Computed values

| Compound | Symmetry | Case | expt. | Theory | Result |
|---|---|---|---|---|---|
| tin ditelluride | - | 2D slab | - | PBEsol | average nearest-neighbor distance 2.935 Å; vertical height h between the lowest and highest atoms 3.557 Å; a 4.045 Å; avg. NN distance at the Te site (3 neighbors) 2.935 Å |
| WO2 | P42/mnm | on the lattice of GeO2 | - | r²SCAN | mean density of states in a window of roughly ±0.2 eV centred on EF 0.489 states/eV per atom |
| SnGeSiS6 | Cc | at 2 GPa | - | PBE0@PBE | calculated energy gap 3.39 eV |
| cubic strontium titanium oxide | Pm-3m | +1.6% uniaxial strain along [110], other dimensions held | unstrained SrTiO3 (perovskite, Pm-3m): smallest direct gap 3.75 eV (ellipsometry) | HSE06 | calculated Eg (direct) 3.523 eV |
| GaAl3N4 | P-4m2 | -2.4% biaxial strain in the (110) plane | - | CHGNet 0.3.0 (machine-learned potential) | strain energy 6.752 meV per atom; direction-averaged in-plane stress σip (positive for tension) -4.143 GPa |
| PtAg5 | P-3m1 | - | - | PBEsol | mean density of states in a window of roughly ±0.2 eV centred on EF 0.301 states/eV per atom |
| Ga2AlSb3 | Pm | +1% uniaxial strain along [001] | - | PET-OMat-S (machine-learned potential) | strain energy 0.811 meV per atom; uniaxial stress (tension positive) 0.870 GPa |
| LiCo2GaO4 | C2/m | at 8 GPa | - | PBEsol | longest Ga–neighbour distance in the first coordination sphere 2.077 Å; relative change in volume ΔV/V0 -6.661 % |